molybdenum mononitride (space group I4/mmm, No. 139), fixed CrN cell by hybrid DFT (HSE06) -> calculated band gap 0.00 eV; vs observed: unstrained MoN (P63mc): band gap = 0 eV (a metal, no gap)
Ba6SeTe3S2 (space group C2, No. 5) by PET-MAD-S 1.6 (machine-learned potential) -> E_form -2.28 eV per atom